HSE06 hybrid DFT predicts that Cd6SeS3Te2 in C2 has a calculated smallest direct gap of 1.394 eV.
DD-RSH-CAM predicts that K4Cu4SeS3 in Imm2, no. 44 (+2.4% biaxial strain in the (010) plane, other dimensions held) has a calculated smallest direct gap of 2.015 eV.
HISS gives SnPbSi2S6 in P312, no. 149 a calculated smallest direct gap of 1.942 eV.
HSE06 hybrid DFT gives CuCd2AlSe4 in I-42m, no. 121 (on the lattice of CuZn2AlSe4) a calculated smallest direct gap of 2.224 eV.
HSE06 hybrid DFT predicts that Ta2O5 (tantalum pentoxide) in Pmmn, no. 59 has a calculated smallest direct gap of 4.521 eV. Measurements on Ta2O5 (Amm2) find a band gap of 4.0 eV (powder, diffuse reflectance).
HSEsol gives Ga3AlSb4 in Amm2 (+2.4% uniaxial strain along [001], other dimensions held) a calculated smallest direct gap of 0.814 eV, an energy relative to the unstrained cell of 4.604 meV/atom and a uniaxial stress, positive in tension of 2.155 GPa.
r2SCANh predicts that PbTa2O6 (lead metatantalate) in P4/mmm, no. 123 has a calculated smallest direct gap of 3.853 eV.
HSE06 hybrid DFT predicts that RbNa2Bi in Fm-3m, no. 225 has a calculated smallest direct gap of 0.405 eV.